Computed values

CsYbSe2 (P63/mmc) by hybrid DFT (HSE06) -> volume 31.3 Å³ per atom [observed: volume 30.84 Å³/atom (153 K, diffraction)]
Cu3CaSi2 (C2/m, No. 12) by SevenNet-0 (machine-learned potential) -> volume 15.7 Å³ per atom
CoGe2 (Cmce), -1% uniaxial strain along [100] by DFT (r2SCAN) -> density of states within about 0.4 eV of the Fermi level 0.392 states/eV per atom, energy relative to the unstrained cell 0.951 meV/atom, uniaxial stress, positive in tension -2.097 GPa
HfAc2N2Te2 (I4/mmm, No. 139) by DFT (r2SCAN) -> volume 24.2 Å³ per atom
Mo3MnV4 (P4/mmm, No. 123), P4/mmm chemical order, 50% hetero-pairs by PET-OMat-S (machine-learned potential) -> volume 13.9 Å³ per atom
LiAgCrO4 (I-4), +3.6% uniaxial strain along [001], other dimensions held by evGW@r2SCAN -> onset of strong absorption (10 per μm) 5.854 eV, reflectance at 589 nm 8.955 %, refractive index at 589 nm 1.854, extinction coefficient at 589 nm 0.000, refractive index at 193 nm 2.478, extinction coefficient at 193 nm 1.498
SnNi2Sb (Amm2, No. 38) by PET-OMat-S (machine-learned potential) -> volume 16.8 Å³ per atom
Cu2PtMn (P4/mmm, No. 123), at 7.5 GPa by vdW-DF -> density of states within about 0.2 eV of the Fermi level 0.342 states/eV per atom, mean Fermi velocity 5.018 10⁵ m/s, spin polarisation near the Fermi level -39.08 %, largest spin moment on one atom 3.908 μB
InPdZrLi (P4/nmm, No. 129) by DFT (LDA) -> density of states within about 0.2 eV of the Fermi level 0.392 states/eV per atom
FeNaSb2O6 (R3, No. 146), using the NaFeBi2O6 cell parameters by DFT-PBEsol -> largest spin moment on one atom 3.933 μB
SnKAs (P63mc, No. 186), biaxially strained by +2% in the (10-10) plane by SCAN -> volume 32.4 Å³ per atom [observed: unstrained SnKAs (P63mc): volume 31.21 Å³/atom (diffraction)]
C12H4Br4O2 (P21/c, No. 14) by PET-OMAD-S+D3(BJ) (machine-learned potential) -> volume 13.6 Å³ per atom [observed: volume 14.55 Å³/atom (100 K, diffraction)]
RuIrCuZn (F-43m), on the lattice of FeIrCuZn by PBEsol+DMFT -> largest lasting moment of a d shell in the paramagnet 0.221 μB, largest instantaneous moment of a d shell 1.531 μB, mass enhancement of the quasiparticles 1.152
HgSn2MgTe4 (P2/m, No. 10) by DFT-PBEsol -> density of states within about 0.2 eV of the Fermi level 0.302 states/eV per atom
A-type Y2O3 (P-3m1, No. 164) by hybrid DFT (HSE06) -> mean electron mass 0.75 electron masses
Ag3RhSc4 (P4/mmm, No. 123) by DFT (r2SCAN) -> density of states within about 0.2 eV of the Fermi level 0.779 states/eV per atom